DFT results

With hybrid DFT (HSE06), we obtain for Ge3O4 (P21/c) (+0.75% uniaxial strain along [001]) a calculated band gap of 3.23 eV.
With hybrid DFT (HSE06), we obtain for CuTi₂As₃ (#115) (using the CuHf₂As₃ cell parameters) (remark: without LO-TO splitting) a top zone-centre optical mode of 233 cm⁻¹.
Calculations on Si₂Ge₃C (#44) ([010]–[100] shear strain: +2.25%) with HSEsol yield an E_strain of 1.589 meV/atom and a τ of 1.292 GPa.
Calculations on PtAgCuAl (P42/mmc) with DFT (PBEsol) yield an incompressibility of 171 GPa.
Calculations on Ga₂Al₃N₅ (#160) (4 GPa) with revPBE0 yield a calculated smallest direct gap of 5.113 eV. Measurements on Ga2Al3N5 (alloy, P63mc) find a band gap of 5.0 eV (film, 10 K, band-edge photoluminescence peak).
Calculations on Na₂PtSe₂ (#36) (uniaxial ε_[010] = +2.4%, ε_⊥ = 0) with DFT (LDA) yield a calculated band gap of 0.76 eV.
With r2SCAN-L, we obtain for Ag₂PdPt₅ (#38) a N(E) within ~0.4 eV of E_F of 1.094 states/eV per atom and a formation energy referenced to the Amm2 phases of Ag₃Pt₅ and Pd₃Pt₅ of -8.561 meV/atom.
Calculations on ZrNbGa₄ (#216) with PBEsol+DMFT yield a largest long-lived d-shell local moment in the paramagnetic state of 0.053 Bohr magnetons, a maximum short-time (τ = 0) d-shell moment of 1.738 Bohr magnetons and a quasiparticle mass enhancement factor m*/m_b of 1.043.
Calculations on InMnSn (#129) with PBEsol+DMFT yield a largest long-lived d-shell local moment in the paramagnetic state of 3.392 Bohr magnetons and a maximum short-time (τ = 0) d-shell moment of 3.559 Bohr magnetons.
Calculations on Cu₃InC (#221) with hybrid DFT (HSE06) (remark: without LO-TO splitting) yield a top zone-centre optical mode of 547 cm⁻¹.
Calculations on FeGa (#63) with vdW-DF2 (remark: not the ground state) yield a calculated band gap of 0.00 eV.
With DFT (r2SCAN), we obtain for HfTaV2Ge2 (P4mm) an electron-phonon resistivity at 300 K of 25.3 uOhm cm.
Calculations on Ti₃C₂N (#139) with MS-PBEl yield a formation energy of -1.20 eV atom⁻¹.
Calculations on Au₆CdAg (#65) with DFT (PBEsol) yield an incompressibility of 154 GPa.
With DFT (PBEsol), we obtain for HfTi4Mn (C2/m) (-1.2% biaxial strain in the (001) plane) (remark: without LO-TO splitting) a top zone-centre optical mode of 293 cm⁻¹.
Calculations on Cs₄AuCuAs₂ (#12) (8 GPa) with DFT (r2SCAN) (remark: without LO-TO splitting) yield a top zone-centre optical mode of 304 cm⁻¹.
With PET-OMAD-S (machine-learned potential), we obtain for wurtzite-derived Mg₂SbN₃ a formation energy of -0.45 eV atom⁻¹.
With DFT (LDA), we obtain for BiO₂ (#15) a min. optical phonon freq. at Γ (imag. as negative) of 57.43 cm⁻¹.
With r2SCAN+SOC, we obtain for YPdAg₄ (#216) a calculated band gap of 0.00 eV.
Calculations on K₂CaPbBr₆ (#146) with LC-ωPBE+SOC yield an elastic modulus C33 of 22.46 GPa, an elastic modulus C44 of 9.45 GPa, a Poisson's ratio (Hill) of 0.343, a longitudinal acoustic velocity (polycrystalline average) of 2.865 km s⁻¹, a v_t (polycrystal) of 1.401 km s⁻¹ and a Debye temperature (elastic) of 141.0 K.
With AM05, we obtain for NaHTe (#11) (remark: without LO-TO splitting) a top zone-centre optical mode of 1933 cm⁻¹.
With DFT (PBEsol), we obtain for MgC₂ (#136) ((110) biaxial strain, ε = +1.6%) (remark: without LO-TO splitting) a top zone-centre optical mode of 1954 cm⁻¹.
Calculations on CuPtSb (F-43m) with hybrid DFT (HSE06) yield a min. optical phonon freq. at Γ (imag. as negative) of 133.1 cm⁻¹.
Calculations on Ta₃W₄Ti (#25) with PET-OMAD-S (machine-learned potential) yield a volume of 16.6 A^3/atom.
With hybrid DFT (HSE06), we obtain for RbNa₂CuO₂ (#58) a calculated band gap of 3.18 eV.
Calculations on CsRb₂ScP₂O₈ (#164) with SevenNet-l3i5 (machine-learned potential) yield a min. optical phonon freq. at Γ (imag. as negative) of 36.37 cm⁻¹.
With DFT (r2SCAN), we obtain for AlB2-type ScB₂ (#191) (remark: without LO-TO splitting) a top zone-centre optical mode of 756 cm⁻¹.
With DFT (r2SCAN), we obtain for GaAl₂B₂P₅ (#160) (remark: without LO-TO splitting) a top zone-centre optical mode of 760 cm⁻¹.
Calculations on CsKHgF6 (P3m1) (on the lattice of CsRbHgF6) with DFT (r2SCAN) yield a mean distance d_avg of the 12 nearest atoms from the K site of 3.071 Å.
Calculations on Cd2HgSe3 (Cc) with hybrid DFT (HSE06) yield a formation energy of -0.62 eV atom⁻¹.
Calculations on YGaF₆ (#225) with HSE06+BSE yield an E_B of the lowest-lying direct exciton of 2.194 eV, an E_opt (first bright exciton) of 7.373 eV and an index of refraction n at a wavelength of 589 nm accounting for electron-hole attraction of 1.487.
With DD-r2SCANH, we obtain for CaHOF (#160) ((0001) biaxial strain, ε = +1.6%) a calculated band gap of 9.48 eV.